GFN1-xTB (tight binding) gives Ge7Si3 [Imm2] (remark: without LO-TO splitting) a maximum zone-center phonon frequency (no LO-TO splitting) of 323 cm-1.
GGA-PBEsol gives GaAl2PAs2 [P3m1] (remark: without LO-TO splitting) a maximum zone-center phonon frequency (no LO-TO splitting) of 410 cm-1.
r²SCAN predicts that BaAlGe [P-6m2] (remark: without LO-TO splitting) has a maximum zone-center phonon frequency (no LO-TO splitting) of 342 cm-1.
PET-OMat-S (machine-learned potential) predicts that GaInN2 [R-3m] (remark: without LO-TO splitting) has a maximum zone-center phonon frequency (no LO-TO splitting) of 530 cm-1.
PET-OMat-S (machine-learned potential) predicts that WMoN2 [P-3m1] (remark: without LO-TO splitting) has a maximum zone-center phonon frequency (no LO-TO splitting) of 571 cm-1.
GGA-PBEsol gives a sheet of ZrS2 (+2% biaxial strain in its plane) (remark: without LO-TO splitting) a maximum zone-center phonon frequency (no LO-TO splitting) of 327 cm-1.
MEAM (force field) gives hcp Y (uniaxial strain ∥ [11-20]: +0.75%) (remark: without LO-TO splitting) a maximum zone-center phonon frequency (no LO-TO splitting) of 138 cm-1.
PET-MAD-S 1.6 (machine-learned potential) predicts that B2 CoAl [Pm-3m] (remark: without LO-TO splitting) has a maximum zone-center phonon frequency (no LO-TO splitting) of 354 cm-1.
SevenNet-l3i5 (machine-learned potential) predicts that AuZn3SbO6 [R-3c] (remark: without LO-TO splitting) has a maximum zone-center phonon frequency (no LO-TO splitting) of 689 cm-1.
LDA predicts that LaCd4 [I4/mmm] (remark: without LO-TO splitting) has a maximum zone-center phonon frequency (no LO-TO splitting) of 181 cm-1.
PET-OMat-S (machine-learned potential) gives SnGeN2 [I-42d] (remark: without LO-TO splitting) a maximum zone-center phonon frequency (no LO-TO splitting) of 736 cm-1.
GFN1-xTB (tight binding) gives ZrSi3C4 [P3m1] (remark: without LO-TO splitting) a maximum zone-center phonon frequency (no LO-TO splitting) of 817 cm-1.
PET-MAD-S 1.6+D3(BJ) (machine-learned potential) gives BiAlSe2Te [R3m] (remark: without LO-TO splitting) a maximum zone-center phonon frequency (no LO-TO splitting) of 306 cm-1.
Stillinger-Weber (force field) predicts that wurtzite ZnSe [P63mc] (+2% biaxial strain in the (0001) plane) (remark: without LO-TO splitting) has a maximum zone-center phonon frequency (no LO-TO splitting) of 331 cm-1. Experiment gives unstrained ZnSe (zinc blende, F-43m) a highest zone-centre phonon of 205 cm⁻¹ (powder, 300 K, Raman scattering).
GFN1-xTB (tight binding) predicts that Ga2Al2As3Sb [Pm] (remark: without LO-TO splitting) has a maximum zone-center phonon frequency (no LO-TO splitting) of 347 cm-1.
GGA-PBE gives SiC7 [P-43m] (under biaxial strain of +2.4% in the (001) plane, other dimensions fixed) (remark: without LO-TO splitting) a maximum zone-center phonon frequency (no LO-TO splitting) of 1164 cm-1.